Calculated properties

ordered BeTe0.25Se0.75 (P3m1) / hybrid DFT (HSE06) / computed minimum direct band gap 3.36 eV
orthorhombic germanium selenide / hybrid DFT (HSE06) / computed minimum direct band gap 0.37 eV; vs observed: smallest direct gap 1.15 eV (single crystal, room-temperature absorption)
Li2BaI4 (Cccm) / hybrid DFT (HSE06) / computed minimum direct band gap 4.74 eV
thoria (ThO2) (Fm-3m) / hybrid DFT (HSE06) / computed minimum direct band gap 6.23 eV / ρ_calc 10.09 g/cm^3 / formation energy with respect to competing phases -356 meV per atom; vs observed: band gap 5.4 eV (fluorite (cubic), single crystal, spectroscopic ellipsometry), density 10 g/cm³ (face-centred cubic)
La3BiO4I4 (Pmm2) / hybrid DFT (HSE06) / computed minimum direct band gap 3.92 eV
Mg2SiS4 (Fd-3m) / hybrid DFT (HSE06) / computed minimum direct band gap 2.24 eV
Bi2TeO6 (Cmce) / hybrid DFT (HSE06) / computed minimum direct band gap 2.86 eV
AlTlI4 (P21/m) / hybrid DFT (HSE06) / computed minimum direct band gap 3.70 eV
K6Cs20Si6O25 (P1) / DFT (r2SCAN) / computed minimum direct band gap 1.20 eV
lithium polonide (Li2Po) (Fm-3m) / hybrid DFT (HSE06) / computed minimum direct band gap 2.65 eV
Y2BrF5 (P21/c) / DFT (r2SCAN) / computed minimum direct band gap 5.20 eV
aluminum selenide (Al2Se3) (Cc), spin-restricted / HSE06+D3 / computed minimum direct band gap 3.07 eV / ρ_calc 4.08 g/cm^3; vs observed: Al2Se3 (monoclinic, Cc): density 3.91 g/cm³; Al2Se3 (α, monoclinic, Cc): band gap 3.1 eV
Ba2CsBr3Cl2 (P21/c) / hybrid DFT (HSE06) / computed minimum direct band gap 5.91 eV
protoenstatite (magnesium metasilicate) / DFT (r2SCAN) / computed minimum direct band gap 5.55 eV; vs observed: MgSiO3 (enstatite, Pbca): band gap 8.8 eV (300 K, normal-incidence specular reflectance)
manganese chloride (MnCl2) (P-3m1) / r2SCAN+rVV10 / computed minimum direct band gap 3.33 eV
alpha-sodium hydroxide (Cmcm) / hybrid DFT (HSE06) / computed minimum direct band gap 4.95 eV
NaTe2O4Cl (P4/mmm) / hybrid DFT (HSE06) / computed minimum direct band gap 2.50 eV
CsGeF3 (R3m) / hybrid DFT (HSE06) / computed minimum direct band gap 4.90 eV
SnThI6 (P-31c) / hybrid DFT (HSE06) / computed minimum direct band gap 3.51 eV
ZnGa2S4 (P21/m) / hybrid DFT (HSE06) / computed minimum direct band gap 2.55 eV
Cs3H2F4I (Amm2) / hybrid DFT (HSE06) / computed minimum direct band gap 4.55 eV
4H-SiC (P63mc) / DFT (r2SCAN) / computed minimum direct band gap 3.79 eV; vs observed: SiC (3C, F-43m): smallest direct gap 6.0 eV (298 K)
calcium neptunate (CaNpO4) (C2/m) / DFT (r2SCAN) / computed minimum direct band gap 0.80 eV
Al3CoO6 (P2) / hybrid DFT (HSE06) / computed minimum direct band gap 4.45 eV